Computed values

According to hybrid DFT (HSE06), TaCr$_{3}$S$_{8}$ in No. 166 (120° magnetically ordered state) has a largest atomic spin magnetic moment of 2.796 Bohr magnetons. Measurements on MnGeO3 (C2/c) find an ordered moment of 4.29 μB (for Mn, 4 K, neutron powder diffraction). According to PBEsol+U, MnGeO3 in C2/c (spins ferromagnetic) has a largest atomic spin magnetic moment of 4.692 Bohr magnetons. According to EV93, ZnNiO$_{2}$ in No. 47 has a largest atomic spin magnetic moment of 1.432 Bohr magnetons. According to WC, Rb$_{4}$MoS$_{4}$ in No. 215 has a largest atomic spin magnetic moment of 1.422 Bohr magnetons. At the SOGGA11 level, ZnMn2CrO6 in R3 (+1.5% biaxial strain in the (0001) plane) shows a largest atomic spin magnetic moment of 3.150 Bohr magnetons. Experimentally, BaFeO2.5 (monoclinic vacancy-ordered perovskite, P21/c) has an ordered moment of 4.2 μB (for Fe, 300 K, neutron powder diffraction). According to DFT-PBEsol, Ba$_{2}$Fe$_{2}$O$_{5}$ in No. 123 (↑↑↓↓ spin order) has a largest atomic spin magnetic moment of 3.092 Bohr magnetons and a density of states N(E) averaged over approximately E$_{F}$ ± 0.4 eV of 0.467 states/eV per atom. At the PBE+U level, FeRhF$_{5}$ in No. 15 shows a largest atomic spin magnetic moment of 3.780 Bohr magnetons. At the DFT-PBEsol level, TaNbVO$_{6}$ in No. 8 (120° spin spiral) shows a largest atomic spin magnetic moment of 2.401 Bohr magnetons and an energy relative to the ferromagnetically initialized solution of 6.665 meV per V atom. According to PBEsol+SOC, double perovskite Cs$_{2}$NaSmCl$_{6}$ has a largest atomic spin magnetic moment of 4.975 Bohr magnetons and a maximum absolute local orbital moment of 2.429 Bohr magnetons. According to MS-B86bl, ErSeBr in No. 59 (remark: not the ground state) has a largest atomic spin magnetic moment of 2.790 Bohr magnetons. According to DFT (r2SCAN), stibivanite (Sb$_{2}$VO$_{5}$) in No. 15 (ferromagnetic order) has a largest atomic spin magnetic moment of 1.039 Bohr magnetons. At the hybrid DFT (HSE06) level, NiCr$_{2}$TiSe$_{6}$ in No. 146 shows a largest atomic spin magnetic moment of 3.123 Bohr magnetons. According to PBEsol+U, SrCrF$_{4}$ in No. 140 (opposite spins on successive (101) layers) has a largest atomic spin magnetic moment of 3.775 Bohr magnetons. According to hybrid DFT (HSE06), Ti3Te4 in R-3m has a largest atomic spin magnetic moment of 1.544 Bohr magnetons. According to LDA+U, GdI$_{3}$O$_{9}$ in No. 14 has a largest atomic spin magnetic moment of 6.862 Bohr magnetons. According to HSE06+D3(BJ), C$_{7}$H$_{7}$Cl$_{2}$CuN$_{7}$ in No. 2 (external pressure of 1.5 GPa) has a largest atomic spin magnetic moment of 0.689 Bohr magnetons. At the DFT (r2SCAN) level, MgCdCoAs$_{2}$O$_{8}$ in No. 1 (-0.8% biaxial strain parallel to (001)) shows a largest atomic spin magnetic moment of 2.688 Bohr magnetons. According to hybrid DFT (HSE06), NiAg$_{2}$CuO$_{4}$ in No. 10 (+1% biaxial strain parallel to (001)) has a largest atomic spin magnetic moment of 0.968 Bohr magnetons. At the TASK level, MgVO$_{3}$ in No. 63 (+1.6% biaxial strain parallel to (100)) shows a largest atomic spin magnetic moment of 1.138 Bohr magnetons. At the DFT (LDA) level, C$_{12}$H$_{36}$Cl$_{12}$O$_{6}$S$_{6}$Tc$_{3}$ in No. 2 (external pressure of 3 GPa) shows a largest atomic spin magnetic moment of 2.118 Bohr magnetons. In the lab, FeGaO3 (Pc2_1n, Pna21) shows an ordered moment of 3.9 μB (for Fe, Fe1 site). At the DFT-PBEsol level, FeGaO$_{3}$ in No. 194 shows a largest atomic spin magnetic moment of 4.049 Bohr magnetons and a median ħω of optical transitions of 4.016 eV. According to CAM-B3LYP, MnN$_{2}$O$_{2}$ in No. 164 has a largest atomic spin magnetic moment of 3.025 Bohr magnetons. According to PBE+U, Gd$_{3}$Al$_{2}$Ge$_{2}$ in No. 63 has a largest atomic spin magnetic moment of 7.020 Bohr magnetons. At the PBEsol+SOC level, CuCoP$_{2}$O$_{7}$ in No. 5 shows a largest atomic spin magnetic moment of 2.776 Bohr magnetons and a maximum absolute local orbital moment of 0.229 Bohr magnetons. At the HISS level, UBiTe in No. 129 ((001) plane strained biaxially by +3%, remaining dimensions unchanged) shows a largest atomic spin magnetic moment of 2.809 Bohr magnetons. According to DFT (r2SCAN), SrCo$_{2}$NiF$_{8}$ in No. 10 (remark: not the ground state) has a largest atomic spin magnetic moment of 2.776 Bohr magnetons. Measurements on Sr2IrO4 (tetragonal layered perovskite, I41/acd) find an ordered moment of 0.36 μB (single crystal, for Ir, single-crystal neutron scattering). According to DFT-PBEsol, Sr$_{2}$IrO$_{4}$ in No. 123 has a largest atomic spin magnetic moment of 1.508 Bohr magnetons. At the TM level, C14H8Fe2N6O4S4 in P-1 (at 4 GPa) shows a largest atomic spin magnetic moment of 1.947 Bohr magnetons. According to LDA+U, Cm$_{3}$CdO$_{4}$ in No. 166 has a largest atomic spin magnetic moment of 6.477 Bohr magnetons. At the TASK level, Rb$_{2}$VBr$_{2}$I$_{4}$ in No. 139 shows a largest atomic spin magnetic moment of 1.478 Bohr magnetons. According to hybrid DFT (HSE06), MgNi$_{2}$O$_{4}$ in No. 63 (with the lattice vectors of MgTi$_{2}$O$_{4}$) has a largest atomic spin magnetic moment of 1.226 Bohr magnetons. At the HSE06+D3 level, C12H12Br2Cl2CuN2 in P-1 shows a largest atomic spin magnetic moment of 0.585 Bohr magnetons.